First-principles data

| crystal | symmetry | theory | formation energy [eV/atom] | experimental value |
|---|---|---|---|---|
| CaZn2BeO4 | I-42m | r²SCAN | -2.28 | - |
| Hf₂Sn | Pnma | r²SCAN | -0.36 | - |
| YRh₃C | Pm3̄m | r²SCAN | -0.55 | - |
| Zr₃Tc₂Zn | P3̄m1 | r²SCAN | -0.42 | - |
| BeZnSi₂As₄ | I4̄ | r²SCAN | -0.28 | - |
| La₄Au₂O₉ | Pbcn | r²SCAN | -2.63 | - |
| TiSi2O6 | C2 | r²SCAN | -3.07 | - |
| PaPt₂Al | P6₃/mmc | r²SCAN | -1.11 | - |
| ordered Ba₀.₅Sr₀.₅TiO₃ | I4mm | HSE | -3.24 | - |
| CaTaN₂ | R3̄m | r²SCAN | -1.43 | formation enthalpy = -643.7 kJ/mol (powder, high-temperature oxide melt drop solution calorimetry) |
| NaDyO₂ | I4₁/amd | r²SCAN | -3.07 | - |
| Sr₃GeO₅ | I4cm | r2SCAN+rVV10 | -2.84 | - |
| ZnSb4O9 | P2/c | HSE | -1.29 | - |
| BaSrTa₂O₇ | Immm | HSE | -3.15 | - |
| CdGa₄As₄Se | R3m | HSE | -0.49 | - |
| brownmillerite Sr₂In₂O₅ | - | HSE | -2.15 | - |